Computed values

We ran PBE on orthorhombic CsCu5S3 and found that its theoretical Eg (direct) is 0.35 eV. Experimentally, CsCu5S3 (Pmma) has a band gap of 1.41 eV (UV-vis diffuse reflectance).
When Fe2NBr3 in Immm, orthorhombic is calculated with r²SCAN+U+rVV10, the heat of formation is -0.30 eV per atom.
When RbSc2SbSe5 in P21/m is calculated with r²SCAN+rVV10, the net spin moment is 0.00 μB per atom.
When La12Mn2Ag3Zn2 in Immm, orthorhombic is calculated with r2SCAN, the net spin moment is 0.00 μB per atom.
We ran r2SCAN on Pa2Ru2Sn in I4/mmm, tetragonal and found that its cell volume per atom is 22.2 Å3/atom.
We ran r2SCAN on ordered YAs0.25P0.75 in R-3m, rhombohedral and found that its heat of formation is -1.86 eV per atom.
We ran r2SCAN on BaCoRuH6 in Cc and found that its theoretical E_gap is 0.84 eV.
When Pd3BrCl5 in P-1, triclinic is calculated with HSE06, the theoretical Eg (direct) is 2.14 eV.
We ran r²SCAN+rVV10 on VCl2 in Pnnm, orthorhombic and found that its cell volume per atom is 20.5 Å3/atom.
We ran r2SCAN on spinel MgIn2S4 and found that its D_calc is 4.03 g cm⁻³ and its cohesive energy Ec is 3.66 eV per atom. When it is measured, the density is 4.132 g/cm³ (spinel, X-ray density).
When PbHgF8 in C2/m is calculated with r2SCAN, the cell volume per atom is 17.9 Å3/atom.
We ran diffusion Monte Carlo on cohesion (with LDA's fixed nodes) on BaAs2O6 in P-31m, trigonal and found that its atomisation energy per atom calculated with diffusion QMC is 4.71 eV per atom.
When Ba2MnFeO6 in C2, monoclinic is calculated with r²SCAN+U, the cell volume per atom is 13.0 Å3/atom.
We ran r2SCAN on Ti5S8 in P-3m1 (no spin) and found that its cell volume per atom is 18.2 Å3/atom.
When Fe6NiRh in I4/mmm is calculated with r2SCAN, the site magnetic moment (max.) is 3.08 Bohr magnetons, the magnetization is 2.28 T, the magnitude of the spin polarization at the Fermi level is 44 % and the energy by which FM order is favored over the best competing order is 144 meV per magnetic atom.
When CuMn2O4 in Fd-3m is calculated with PBE, the heat of formation is -1.41 eV per atom.
We ran PBE on GdRu4Si4 in P4/nmm, tetragonal and found that its D_calc is 8.25 g cm⁻³, its E_hull (compound itself excluded from the hull) is 83 meV atom⁻¹, its cohesive energy Ec is 6.13 eV per atom and its N(EF) is 0.54 per eV per atom.
When Na2AuSb in Cmcm is calculated with r2SCAN, the net spin moment is 0.00 μB per atom.
When IrPt2B2 in P63/mmc is calculated with r2SCAN, the cell volume per atom is 12.1 Å3/atom.
We ran r2SCAN on LuOCl in P4/nmm, tetragonal and found that its heat of formation is -3.32 eV per atom. Measurements on LuOCl (R-3m) find a formation enthalpy of -981 kJ/mol (powder, 298 K, oxide melt drop solution calorimetry).
We ran r2SCAN on CsNiTaSe3 in Cmcm, orthorhombic (ISPIN = 1) and found that its modulus of rigidity is 26 GPa and its Young's modulus (Y) is 65 GPa.
When Cs2YF5 in P4/mmm is calculated with r2SCAN, the theoretical E_gap is 7.11 eV.
We ran r2SCAN on Ba3SiO2 in Pm and found that its high-frequency dielectric constant ε∞ (r2SCAN) is 9.88.
We ran r²SCAN+U on Ra2MnCl6 in R-3, rhombohedral and found that its heat of formation is -2.44 eV per atom.